Simulation summary

TaMoSSe3 (P3m1), +0.5% biaxial strain in the (0001) plane by DFT-LDA => average DOS within approximately ±0.2 eV of the Fermi level 0.451 states/eV per atom
orthorhombic ZnGeN2, -1.5% biaxial strain parallel to (001) by DFT (PBEsol) => E(ε) − E(0) 7.207 meV atom⁻¹
NaCl-type HgTe, relaxed from R-3m by DFT (PBE) => polycrystalline transverse sound velocity 1.327 km s⁻¹, θ_D from elastic constants 143.9 K [experiment: HgTe (F-43m): Debye temperature = 141 K (from elastic constants, from ultrasonic elastic constants)]
Ti4CrAlN2 (P-6m2) by MACE-MPA-0 (machine-learned potential) => E_form -0.99 eV per atom
TiMoN2 (P-6m2), +1.6% biaxial strain parallel to (0001) by DFT (PBEsol) => average DOS within approximately ±0.2 eV of the Fermi level 0.379 states/eV per atom, average Fermi velocity 1.988 10⁵ m/s, E(ε) − E(0) 11.29 meV atom⁻¹, mean in-plane stress σ_∥ (positive = tensile) 11.50 GPa
Y2VN2O2 (P-6m2), at 2.5 GPa by optB88-vdW => magnetization M 0.10 μB/atom
NiCu3 (P-6m2) by DFT (PBEsol) => unit-cell edge length a 2.488 Å, length of lattice vector c 8.215 Å, mass density 9.401 g/cm^3, mean nearest-neighbour (NN) spacing 2.488 Å
AlB2N3 (Cmc21), at 16 GPa by GLLB-SC (remark: doubtful) => hole conductivity effective mass (directional harmonic mean) 1.012 m_0
Li2CoGeO4 (P2/m), -1% uniaxial strain along [010] by PET-OMat-S (machine-learned potential) => E(ε) − E(0) 0.753 meV atom⁻¹, uniaxial stress σ (positive in tension) -2.689 GPa
NiFe (C2/m), +1.5% biaxial strain parallel to (100) by DFT-LDA => magnetization M 1.63 μB/atom [experiment: unstrained Fe0.5Ni0.5 (alloy, Fm-3m): saturation moment per atom = 1.65 μB (magnetisation)]
Ta2C (Fd-3m) by DFT (PBE) => E_form -0.50 eV per atom [experiment: Ta2C (P-3m1): formation enthalpy = -48.5 kcal/mol (298 K)]
ordered Mg0.5Zn0.5Se (P3m1) by r2SCAN meta-GGA => electron band mass 0.16 m_0
ordered Si0.5Ge0.5 (Ama2), shear strain of +3% between the [001] and [010] directions by GFN1-xTB (tight binding) (remark: doubtful: the gap is so narrow that the bands may be crossed or inverted) => theoretical electronic band gap 0.11 eV [experiment: Si0.5Ge0.5 (alloy, amorphous): optical gap = 1.43 eV (film, hydrogenated a-Si,Ge:H, about 50 at.% Ge, magnetron sputtered, Tauc plot)]
FeBrCl, sheet, on the lattice of CuBrCl by HSE06 hybrid DFT => maximum atom-resolved spin moment 3.562 Bohr magnetons
LiSnH3 (P4mm) by DFT (PBEsol) => mass density 2.392 g/cm^3, mean nearest-neighbour (NN) spacing 2.020 Å, unit-cell edge length a 4.157 Å, length of lattice vector c 5.168 Å, average distance from the H site to the atoms in its nearest-neighbour shell 2.162 Å
FeZnAsCl (Cm), -1.2% biaxial strain in the (001) plane by PBE+D3(BJ) => longest Cl bond length in the first coordination shell 2.701 Å, lattice strain perpendicular to the (001) planes 1.411 %
Hf3Ti2NbN6 (Amm2), +4.5% [100] uniaxial strain by DFT (PBEsol) => theoretical electronic band gap 0.00 eV
BiMnMoO6 (C2) by r2SCAN meta-GGA => magnetization M 0.44 μB/atom
A15 V3Si by DFT (PBEsol) => E_form -0.52 eV per atom [experiment: formation enthalpy = -186 kJ/mol, or -0.481 eV per atom]
Ru3Ir (Pmm2), +0.75% biaxial strain parallel to (010) by LAK => average DOS within approximately ±0.2 eV of the Fermi level 0.788 states/eV per atom, average Fermi velocity 5.973 10⁵ m/s
Te (Pbam), at 4 GPa by AM05 => volume per atom 29.5 Å³/atom [experiment: Te (P3121) at ambient pressure: volume = 34.00 Å³/atom (diffraction)]
B2 PtAl (Pm-3m) by DFT (PBE) => average DOS within approximately ±0.2 eV of the Fermi level 0.331 states/eV per atom, average Fermi velocity 10.09 10⁵ m/s
HfTiNb2N4 (P2/m) by rev-vdW-DF2 (remark: doubtful: it includes the strain energy of another functional's geometry) => E_form -1.57 eV per atom
hexagonal-diamond Ge (P63/mmc), -1% biaxial strain in the (0001) plane by PET-OMat-S (machine-learned potential) => E(ε) − E(0) 2.156 meV atom⁻¹, mean in-plane stress σ_∥ (positive = tensile) -1.480 GPa